First-principles data

[r2SCAN] Y2CuAgO4 in P-6m2: average volume per atom = 15.9 Å³/atom
[r2SCAN+D3(BJ)] 4Ha-tantalum diselenide: average volume per atom = 22.1 Å³/atom; vs experiment: TaSe2 (P63/mmc): volume = 21.58 Å³/atom (diffraction)
[MACE-MPA-0 (machine-learned potential)] LiO2I in C2/c, no. 15: average volume per atom = 14.0 Å³/atom
[PET-OMat-S (machine-learned potential)] IrRh5Al8 in P2/m: average volume per atom = 15.0 Å³/atom